| formula | space group | case | method | remark | result | measured |
|---|---|---|---|---|---|---|
| WMn | Pm-3m | - | GGA-PBEsol | not the ground state | cell volume per atom 13.1 Å³/atom | - |
| MgGeN2 | P3m1 | +1% biaxial strain in the (0001) plane | GGA-PBE | - | calculated band gap 0.00 eV | MgGeN2 (Pna21): band gap 4.28 eV (film, optical transmittance) |
| Mg2GeHfO6 | Cc | - | r²SCAN | - | formation enthalpy -2.79 eV atom⁻¹ | - |
| Ge2BiGaTe5 | P3m1 | uniaxial strain ε = +2% along [1-100] | r2SCAN+rVV10 | - | cell volume per atom 29.4 Å³/atom | - |
| ZrTi3O8 | P-4m2 | 16 GPa | GLLB-SC | - | electron effective mass 0.82 m_0 | - |
| Lu3InS4 | Pm-3m | - | SevenNet-0 (machine-learned potential) | - | speed of sound (longitudinal, polycrystalline) 3.656 km/s; polycrystalline transverse sound velocity 1.550 km/s; elastic-constant Debye temperature TD 190.7 K | - |
| Zr6BSnSi | P-62c | - | GGA-PBEsol | doubtful | mean density of states in a window of roughly ±0.4 eV centred on EF 0.716 states/eV per atom | - |
| In3P2As | Imm2 | - | MACE-MPA-0 (machine-learned potential) | - | softest optical mode frequency at q = 0 (negative if unstable) 64.22 1/cm | - |
| ZrTa5C6 | P2/m | -3% biaxial strain in the (001) plane, other dimensions held | WC | - | mean density of states in a window of roughly ±0.4 eV centred on EF 0.298 states/eV per atom | - |
| Mn3Ag2GaO8 | P2/c | - | r²SCAN | - | largest atomic spin magnetic moment 3.890 μB | - |
| Sc2Au2Sn | P4/mbm | - | GGA-PBE | - | mean density of states in a window of roughly ±0.2 eV centred on EF 0.446 states/eV per atom | - |
| TaWAs2 | Pmm2 | uniaxial strain ε = -1% along [001] | BLYP | - | mean density of states in a window of roughly ±0.2 eV centred on EF 0.401 states/eV per atom; average Fermi velocity 4.472 10⁵ m/s | - |
| ilmenite-type MnNiO3 | - | - | GGA-PBEsol | - | largest atomic spin magnetic moment 2.449 μB | ordered moment 2.2 μB (for Mn, neutron diffraction) |
| Hf3InN4 | Pm-3m | - | r²SCAN | - | mean density of states in a window of roughly ±0.2 eV centred on EF 0.258 states/eV per atom; modulus of rigidity (Hill average) 122.8 GPa; modulus of elasticity (Hill average) 314.3 GPa; elastic constant C11 472.4 GPa; elastic constant C12 120.0 GPa; elastic constant C44 96.12 GPa | - |
| TaNbC2 | P-6m2 | +0.8% biaxial strain in the (0001) plane | SevenNet-l3i5 (machine-learned potential) | - | energy relative to the unstrained structure 2.546 meV atom⁻¹; average in-plane normal stress (+ tensile, − compressive) 3.748 GPa | - |
| Ba2ZrTiO6 | P4mm | -3.6% biaxial strain parallel to (001) | r2SCAN+rVV10 | - | calculated band gap 2.20 eV | unstrained Ba2ZrTiO6 (alloy, Pm-3m): band gap 3.3 eV (diffuse reflectance) |